Calculated properties

crystal & symmetry & case & functional & remark & result & observed \\
\hline
LaRhSi$_{3}$ (100) & I4mm, tetragonal & 8.5 Å thick film & r2SCAN & - & surface formation energy 1.22 J m-2 & - \\
monoclinic HfO2 & P21/c & (010) surface, 10.3 Å film & HSE06@PBE & - & ionization potential 4.86 eV & - \\
Ti3IrSi4 & Pm & Ga substituting for Si (site 1 of 4), 25% Ga & TPSS & doubtful: the average over energy may be far from the value at the Fermi level itself, and can even change the other way & density of states N(E) averaged over approximately E$_{F}$ ± 0.4 eV 0.516 states/eV per atom & - \\
zinc antimonite & P4$_{2}$/mbc, tetragonal & Al substituting for Zn (AlZn), substituted fraction x = 1/4 & PBE & doubtful & net spin magnetic moment per cell 0.157 μ_B; maximum site-projected spin moment 0.003 μ_B & - \\
In$_{3}$Al$_{3}$P$_{2}$Sb$_{4}$ & P3m1, trigonal & N substituting for P (NP) (next to 4 In), substituted fraction x = 1/6 & PBE+D3(BJ) & doubtful: it includes the strain energy of another functional's geometry & ΔE$_{sub}$ 1.35 eV & - \\
GeSiO4 & I41md & (110) surface, 6.5 Å film & PBEsol & - & mean nearest-neighbour distance 1.764 Å; film thickness (nucleus to nucleus) 6.188 Å; separation of the closest pair of atoms 1.704 Å & - \\
L12 TiPt$_{3}$ (111) & Pm$\bar{3}$m, cubic & 11.3 Å thick film & PBE & - & calculated band gap 0.00 eV & - \\
rock-salt silver bromide & - & neutral Br vacancy (VBr), silver-rich, 32 atoms/cell & r2SCAN & - & E$_{form}$ 1.09 eV & - \\
silicon & - & - & PBE & - & volume 20.5 Å3/atom & volume 20.02 Å³/atom (diffraction) \\
ordered Cs$_{0.5}$K$_{1.5}$AgBi & Pm, monoclinic & - & PBE+D3(BJ) & - & volume 35.9 Å3/atom & - \\
ordered Mg$_{0.5}$Cd$_{0.5}$Ga$_{2}$O$_{4}$ & F$\bar{4}$3m, cubic & neutral O vacancy (VO) (next to 3 Ga and 1 Mg), 28-atom host supercell & PBEsol & - & average nearest-neighbor outward relaxation at the defect site -0.017 Å; max. displacement of host atoms 0.040 Å & - \\
CoNiSi$_{4}$ (11$\bar{2}$0) & R$\bar{3}$m, rhombohedral & 7.5 Å thick film & rev-vdW-DF2 & - & workfunction 5.08 eV & - \\